DFT results

| crystal | space group | method | result | observed |
|---|---|---|---|---|
| Y2NiCu3 | Pmm2, No. 25 | r2SCAN | mean Bader effective charge QB of Y 1.69 e; mean Bader effective charge QB of Ni -0.97 e; mean Bader effective charge QB of Cu -0.80 e | - |
| Ac2UNpO8 | P-1, No. 2 | r2SCAN | electron m* at 6° relative to the c axis 17 m0; effective electron mass at 9° to the [1−10] direction 33 m0 | - |
| ordered Ga0.1875Al0.8125 | Amm2, No. 38 | r2SCAN | K0 86 GPa | - |
| MnPd4Au4 | I4/mmm, No. 139 | r2SCAN | net magnetic moment μ 0.53 Bohr magnetons per atom | - |
| PuO2 | Fm-3m | r²SCAN+U | calculated band-gap energy 1.89 eV | PuO2 (Fm-3m): band gap = 2.8 eV (film, 295 K, optical absorption) |
| Y5Co2B6 | R-3m, No. 166 | r2SCAN | plasma energy ħω_p 2.06 eV; root mean square (RMS) electron velocity on the Fermi surface 2.68 ×10⁵ m/s; figure of merit ρ0λ 33.4 ×10⁻¹⁶ Ω m²; plasma frequency along the direction where it is lowest 1.14 eV; maximum plasma energy ħω_p 2.40 eV; ρλ along the most favorable axis 25.3 ×10⁻¹⁶ Ω m² | - |
| Gd3ZnAlS7 | P63, No. 173 | r2SCAN | energy separation to the next valence band of the same spin 0.00 eV | - |
| C14H14N4O3 | P-1 | r²SCAN+rVV10 | number of 2p electrons per carbon atom in filled states 2.8; mean energy of the filled carbon 2p states measured from the valence band edge -5.36 eV; number of 1s electrons per hydrogen atom in filled states 0.7; mean energy of the filled hydrogen 1s states measured from the valence band edge -6.17 eV; number of 2p electrons per oxygen atom in filled states 4.4; mean energy of the filled oxygen 2p states measured from the valence band edge -4.75 eV | - |